HfNb2Mn3 [P4/mmm, No. 123]
functional: MS-PBEl
cell volume per atom: 14.5 Å^3/atom

Au2GaAlSe4 [I-42m]
functional: vdW-DF-cx
cell volume per atom: 24.9 Å^3/atom

WZ GaAs, ε_biax = -0.5% in the (11-20) plane
functional: DFT-LDA
cell volume per atom: 22.2 Å^3/atom
measured: unstrained GaAs (F-43m): volume = 22.59 Å³/atom (diffraction)

zircon-type LuPO4 [I4_1/amd, No. 141], at p = 4 GPa
functional: optB88-vdW
cell volume per atom: 11.3 Å^3/atom
measured: LuPO4 (I41/amd) at ambient pressure: volume = 11.44 Å³/atom (298 K, diffraction)

ordered ZnS0.8Se0.2 [Imm2, No. 44]
functional: r²SCAN
cell volume per atom: 20.2 Å^3/atom

Ti6BSi2 [P-62m, No. 189]
functional: GGA-PBEsol
cell volume per atom: 14.3 Å^3/atom
measured: volume = 14.86 Å³/atom (diffraction)

MgLi2SnSe4 [I-4, No. 82]
functional: GGA-PBEsol
cell volume per atom: 25.4 Å^3/atom

CaLaTi2O6 [R32, No. 155]
functional: HSE
cell volume per atom: 11.6 Å^3/atom

WCu5 [C2/m, No. 12]
functional: r²SCAN
cell volume per atom: 12.3 Å^3/atom

BaCd2O3 [P-3m1, No. 164]
functional: r²SCAN
cell volume per atom: 15.4 Å^3/atom

HfZr2Al [P4/mmm, No. 123]
functional: r²SCAN
cell volume per atom: 20.7 Å^3/atom

SrLa2HfO6 [R3, No. 146]
functional: r²SCAN
cell volume per atom: 15.9 Å^3/atom

AgCuSc2Se4 [I-42m, No. 121]
functional: PET-MAD-S 1.6+D3(BJ) (machine-learned potential)
cell volume per atom: 25.3 Å^3/atom

Sc3RuPt2 [P4/mmm, No. 123]
functional: PET-OMat-S (machine-learned potential)
cell volume per atom: 17.5 Å^3/atom

HfMoSn2S8 [C2/m], +0.75% biaxial strain in the (010) plane
functional: PET-OMat-S (machine-learned potential)
cell volume per atom: 24.0 Å^3/atom

ZrPt5 [Cmmm]
functional: HSEsol
cell volume per atom: 15.5 Å^3/atom

ordered LiGaSe0.5Te1.5 [C2, No. 5]
functional: DFT-LDA
cell volume per atom: 26.7 Å^3/atom

fergusonite YNbO4 [C2/c]
functional: MACE-MPA-0 (machine-learned potential)
cell volume per atom: 12.9 Å^3/atom
measured: volume = 12.22 Å³/atom (diffraction)

HfAsSb [P4/nmm]
functional: TM
cell volume per atom: 21.3 Å^3/atom

Ca2Au3 [P-3m1, No. 164]
functional: r²SCAN
cell volume per atom: 25.3 Å^3/atom

Y2SbO2 [I4/mmm, No. 139]
functional: MACE-MPA-0 (machine-learned potential)
cell volume per atom: 19.9 Å^3/atom

CaBi2O6 [P-31m, No. 162], ε_biax = -0.5% in the (0001) plane
functional: HSE
cell volume per atom: 14.6 Å^3/atom

rhombohedral WS2, uniaxial strain ∥ [1-100]: -1.6%
functional: r2SCAN+D3(BJ)
cell volume per atom: 17.8 Å^3/atom
measured: unstrained WS2 (R3m): volume = 17.74 Å³/atom (diffraction)

Y2C electride, ε_biax = -1.6% in the (0001) plane
functional: PET-OMAD-S (machine-learned potential)
cell volume per atom: 21.7 Å^3/atom
measured: unstrained Y2C (R-3m): volume = 22.71 Å³/atom (diffraction)

Fe3N2 [I4/mmm, No. 139], uniaxial strain ∥ [100]: +1.5%
functional: HSE
remark: not the ground state
cell volume per atom: 10.5 Å^3/atom

Al3Zn2Sn [P4/mmm, No. 123]
functional: HSE
cell volume per atom: 18.2 Å^3/atom

A15 Nb3Sn [Pm-3n, No. 223]
functional: HSE
cell volume per atom: 18.5 Å^3/atom
measured: volume = 18.64 Å³/atom (diffraction)

Pd5Cd [P4/mmm, No. 123]
functional: PET-OMat-S (machine-learned potential)
cell volume per atom: 16.0 Å^3/atom

ordered In0.5Ga0.25Al0.25Se [C2, No. 5]
functional: GGA-PBEsol
cell volume per atom: 26.8 Å^3/atom

TiSn3S7Se [R3m, No. 160]
functional: GGA-PBEsol
cell volume per atom: 22.7 Å^3/atom

columbite TiO2
functional: r²SCAN
cell volume per atom: 10.2 Å^3/atom
measured: TiO2 (P42/mnm): volume = 10.41 Å³/atom (diffraction)

Rh2Cu3 [R-3m, No. 166], ε_biax = +1.5% in the (0001) plane
functional: HSE
cell volume per atom: 13.0 Å^3/atom